DFT results

When scheelite-type silver pertechnetate is calculated with r2SCAN meta-GGA, the volume is 13.5 Å³ per atom. Experimentally, it has a volume of 13.84 Å³/atom (100 K, diffraction).